Within r2SCAN+D3(BJ), BeCd₅S₃Se₃ (P3m1) is found to have an average electron effective mass of 0.15 m_e. Within GGA-PBEsol, YSbCu2Te4 (P2/m) (remark: doubtful) is found to have an average electron effective mass of 0.54 m_e. Within r²SCAN, HgMgS₃Zn (Imm2) is found to have an average electron effective mass of 0.19 m_e. C₄HN₅ (P2₁/c) was studied in r2SCAN+rVV10, where its average electron effective mass equals 2.42 m_e. ordered YGa₀.₅Al₀.₅N₂ (C2/m) (uniaxially strained by -0.5% along [010]) was studied in TASK (remark: doubtful), where its average electron effective mass equals 0.38 m_e. Within GGA-PBEsol, BiInO₈V₂ (I-4) is found to have an average electron effective mass of 1.26 m_e. Li₄S₄Zr (I-42m) was studied in WC, where its average electron effective mass equals 0.70 m_e. AgAs₄BC₄ (P-43m) was studied in r²SCAN, where its average electron effective mass equals 1.67 m_e. CdGeCl6 (R-3) (on the lattice of CdSnCl6) was studied in GLLB-SC, where its average electron effective mass equals 0.58 m_e. Na2CN2 (C2/m) was studied in MGGAC, where its average electron effective mass equals 0.66 m_e. MgSbAlTe4 (I-4) was studied in HSE06, where its average electron effective mass equals 0.43 m_e. Within optB86b-vdW, InScZnO4 (R3m) (-2% biaxial strain in the (0001) plane) is found to have an average electron effective mass of 0.27 m_e. ilmenite cadmium metastannate (R-3) was studied in r²SCAN, where its average electron effective mass equals 0.20 m_e. Within HSE06, Ge₃Rb₂Te₅ (C2/m) (remark: doubtful: the gap is so narrow that the bands may be inverted) is found to have an average electron effective mass of 0.23 m_e. Within rVV10, C10H6Te2 (P-1) (-3.6% biaxial strain in the (001) plane, other dimensions held) is found to have an average electron effective mass of 1.34 m_e. AgBr₇K₂ (I4/mmm) was studied in HSE06, where its average electron effective mass equals 0.30 m_e. lanthanum yttrium oxide (P-6m2) was studied in LDA, where its average electron effective mass equals 0.52 m_e. Ga₆SSe₃Te₂ (P3m1) was studied in TASK, where its average electron effective mass equals 0.21 m_e. parawollastonite-type cadmium metasilicate (uniaxially strained by -2% along [010]) was studied in HSE06, where its average electron effective mass equals 0.39 m_e. Within SCAN, ordered Ba₀.₅Sr₀.₂₅Ca₀.₂₅Te (P2/m) (remark: doubtful) is found to have an average electron effective mass of 0.37 m_e. hexagonal cadmium telluride (sheared by +1.2% between the [11-20] and [1-100] axes) was studied in mTASK, where its average electron effective mass equals 0.13 m_e. Experiment gives unstrained CdTe (F-43m) an electron mass of 0.096 m_e. InAlWO6 (P-31c) was studied in GGA-PBEsol, where its average electron effective mass equals 0.94 m_e. Within r²SCAN, Ag₂GeMgSe₃Te (Cm) is found to have an average electron effective mass of 0.10 m_e. Within SCAN+rVV10, PbPdTi (F-43m) is found to have an average electron effective mass of 1.01 m_e. Within r2SCAN+rVV10, HfZrSeS5 (Pm) (remark: doubtful) is found to have an average electron effective mass of 0.68 m_e. AgCuK₂Te₂ (P-6m2) was studied in GGA-PBEsol, where its average electron effective mass equals 0.07 m_e. Within WC, In₂Se₆Zn₃ (R3) is found to have an average electron effective mass of 0.10 m_e. LaCuOTe (P4/nmm) was studied in r²SCAN, where its average electron effective mass equals 0.45 m_e. Within SCAN, ScC3O6H3 (R3m) is found to have an average electron effective mass of 1.19 m_e. ordered Cd₀.₄Mg₀.₆S₀.₆Se₀.₄ (Imm2) (-1.6% biaxial strain parallel to (010)) was studied in BEEF-vdW, where its average electron effective mass equals 0.21 m_e. CdS₄Sb₂ (R-3m) was studied in HLE16, where its average electron effective mass equals 0.31 m_e. GdHO (R-3m) (-1.5% biaxial strain parallel to (0001)) was studied in GGA-PBEsol (remark: doubtful), where its average electron effective mass equals 3.34 m_e.